DFT results

The Co_Zn defect in ilmenite SnZnO₃ (x_Co = 7.14%) was studied in hybrid DFT (HSE06), where its lattice constant a equals 5.293 Å, its c-axis length equals 14.12 Å, its average distance from the dopant site to its 6 nearest neighbors equals 2.158 Å and its relative variation of the volume per atom equals -0.021 %.

Within DFT (r2SCAN), the (110) surface of RbKS [Pnma] (10.6 Å film) is found to have a surface energy of 0.34 J m-2.

Within DFT (PBEsol), the AlPtLa (001) surface [Pnma] (thickness t = 15.6 Å) is found to have a workfunction of 2.81 eV.

Within hybrid DFT (HSE06), the Mg₅CaP₄ (11-20) surface [P-3m1] (thickness t = 6.3 Å) is found to have a theoretical direct band gap of 1.678 eV.

Within BEEF-vdW, the Si_Ge defect (site 1 of 2) in Hf₃Ge₃N₈ [C2] (substitution level 1/6) is found to have a theoretical widest gap in the density of states around EF of 1.962 eV and a theoretical gap between the highest occupied and lowest unoccupied levels of 1.962 eV.

Within hybrid DFT (HSE06), the Ni₂PdP (001) surface [Cmcm] (thickness t = 6.5 Å) is found to have a workfunction of 4.09 eV.

Within MACE-MPA-0 (machine-learned potential), Hf6Nb6Sn3Si [R-3] is found to have a shear modulus (VRH average) of 62.49 GPa, an isotropic Young's modulus in the Voigt–Reuss–Hill (VRH) scheme of 159.4 GPa, a single-crystal elastic constant C11 of 194.4 GPa, a single-crystal elastic constant C12 of 67.94 GPa, a single-crystal elastic constant C13 of 85.86 GPa and a single-crystal elastic constant C33 of 197.1 GPa.

Measurements on MgGeO3 (phase not stated) find a formation enthalpy of -1208.3 kJ/mol (298 K). Within hybrid DFT (HSE06), post-perovskite MgGeO₃ [Cmcm] is found to have an E_form of -2.11 eV per atom.

Ca2Fe2P2CN [Imma] was studied in PBEsol+DMFT, where its largest long-lived d-shell local moment in the paramagnetic state equals 0.623 μ_B, its maximum short-time (τ = 0) d-shell moment equals 1.803 μ_B and its quasiparticle mass renormalisation equals 1.859.

Within DFT (PBEsol), W substituting for Sn in Sr2SnO4 [Cmce] (1 in 4) is found to have a net μ_spin per cell of 1.944 μ_B and a maximum site-projected spin moment of 0.882 μ_B.

Within hybrid DFT (HSE06), Pd4NiCuSn2 [Pmmm] is found to have an E_form of -0.49 eV per atom.

The (110) surface of SnSiGe2 [Imm2] (11.8 Å film, hydrogen-capped) was studied in HSEsol, where its theoretical direct band gap equals 1.707 eV.

Within DFT (r2SCAN), BaLaPd2P2 [C2/m] is found to have a theoretical band gap of 0.00 eV.

Within DFT (r2SCAN), ordered In₀.₆Ga₀.₄As₀.₈Sb₀.₂ [Cm] is found to have an atomic volume of 27.3 Å³/atom.

Within DFT (r2SCAN), the Pb_Al defect in AlMg₃Ba₂ [R-3m] (substitution level 1/4) is found to have a density of states N(E) averaged over approximately EF ± 0.4 eV of 0.744 states/eV per atom.

A slab cut parallel to the (100) plane of In₂ZnPd₂ (thickness ≈ 10 Å, indices referred to the ordered cell, Sn substituted for the outermost In) was studied in HISS+SOC, where its workfunction equals 4.80 eV.

Within TM, Ge5Si [P-62m] (remark: doubtful: it includes the strain energy of another functional's geometry) is found to have an E_form of 0.03 eV per atom.

Hf₈B₃C₅ [I4/mmm] was studied in DFT (PBEsol), where its density of states N(E) averaged over approximately EF ± 0.4 eV equals 0.316 states/eV per atom.

Within DFT (r2SCAN), the (100) surface of TiW8 [I4/mmm] (9.5 Å film) is found to have a surface energy of 4.37 J m-2.

Ba2Pt4InSn [P-3m1] was studied in DFT (r2SCAN), where its lattice constant a equals 4.624 Å, its c-axis length equals 11.20 Å, its ρ_calc equals 10.32 g/cm^3, its mean nearest-neighbour distance equals 2.853 Å and its shortest interatomic distance d_min equals 2.713 Å.

Within DFT (r2SCAN), the SnPdMgLi (110) surface [F-43m] (thickness t = 4.5 Å) is found to have a mean nearest-neighbour distance of 2.685 Å, a slab thickness between the outermost nuclei of 3.168 Å and a shortest interatomic distance d_min of 2.625 Å.

A neutral Si vacancy (5-fold site) in Sr2Pt4NiSi3 [P-4m2] (30-atom cell) was studied in hybrid DFT (HSE06), where its density of states N(E) averaged over approximately EF ± 0.4 eV equals 0.448 states/eV per atom.

In the lab, CaGeO3 (Pnma) shows a volume of 10.32 Å³/atom (diffraction). cubic CaGeO₃ perovskite was studied in rigid-ion Morse (force field), where its atomic volume equals 10.5 Å³/atom.

the BiCuBaTe₃ (010) surface [P2₁/m] (thickness t = 8.8 Å) was studied in hybrid DFT (HSE06), where its theoretical direct band gap equals 1.782 eV.

FeSrO₆I [P312] was studied in PET-OMat-S (machine-learned potential) (remark: not the ground state), where its atomic volume equals 14.4 Å³/atom.

Within DFT (r2SCAN), the neutral Hᵢ defect in AlNaRb₂H₆ [Fm-3m] (40-atom cell, chemical potentials of the pure elements) is found to have an E_f of 1.96 eV.

Within WC, delafossite CoPdO₂ is found to have a density of states N(E) averaged over approximately EF ± 0.4 eV of 0.308 states/eV per atom.

ordered Hf₁.₂₅Zr₀.₇₅N₂O [Imm2] was studied in hybrid DFT (HSE06), where its mean Zr–neighbor distance (5 nearest neighbors) equals 2.112 Å.

the ordered MgGe₀.₅Si₀.₅N₂ (010) surface [Pmn2₁] (thickness t = 11.4 Å) was studied in r²SCAN+D3(BJ)-ATM, where its surface energy equals 1.71 J m-2.

As measured, Rb1.5Na0.5MoO4 (P-3m1) has an optical gap of 4.84 eV (UV-vis-NIR diffuse reflectance edge). Within DD-PBE0, ordered Rb₁.₅Na₀.₅MoO₄ [P-3m1] is found to have a theoretical widest gap in the density of states around EF of 8.074 eV and a theoretical gap between the highest occupied and lowest unoccupied levels of 8.074 eV.

Within vdW-DF3-opt1, a slab cut parallel to the (001) plane of Pd₃Mo₂ (parent-cubic {100} orientation, with a thickness of about 10 Å) is found to have a workfunction of 4.54 eV.

The (110) surface of Ta3Nb5 [P4/mmm] (11.6 Å film) was studied in r²SCAN+D3(BJ)-ATM, where its density of states N(E) averaged over approximately EF ± 0.2 eV equals 1.347 states/eV per atom.